First-principles data

[DFT-LDA] defect chalcopyrite In2ZnTe4: computed energy gap = 0.9 eV [measured: band gap 1.4 eV (roughly, a direct gap, at an unstated temperature, by optical absorption)]
[rSCAN] LaRu2Si2 [I4/mmm], neutral La vacancy, 25-atom cell, from the pure elements (remark: doubtful: it includes the strain energy of another functional's geometry): formation enthalpy = 4.9 eV
[DFT-LDA] TiSnS4 [Imma], (110) surface, 7.5 Å film: γ_surf = 0.5 J m⁻²
[DFT (PBEsol)] (001)-oriented NbTa2C3 surface [I4/mmm, #139], 20.2 Å thick film: mean density of states in a window of roughly ±0.2 eV centred on E_F = 0.310 states/eV per atom